Calculated properties

| formula | symmetry | system | method | calculated band gap [eV] | experiment |
|---|---|---|---|---|---|
| SrAuSi₃ | I4mm | - | HSE06 | 0.00 | band gap 0 eV (BaNiSn3 type, a metal, no gap) |
| LuCd | R3̄m | - | GGA-PBEsol | 0.00 | - |
| trigonal BaSi2 | P-3m1 | -1.2% uniaxial strain along [0001] | HSE06 | 0.00 | unstrained BaSi2 (Pnma): band gap 1.24 eV (diffuse reflectance) |
| RbCN | Cc | on the lattice of KCN | GW (G0W0@r2SCAN) | 8.66 | - |
| CsLaTeSe | R3m | - | GW (G0W0@PBEsol) | 2.62 | - |
| GeZr₂O₆ | Cm | using the HfZr₂O₆ cell parameters | HSE06 | 3.88 | - |
| LaPd₄Zn | Cmmm | - | HISS | 0.00 | - |
| Ba₂AlTaO₆ | Fm3̄m | - | vdW-DF3-opt2 | 3.60 | - |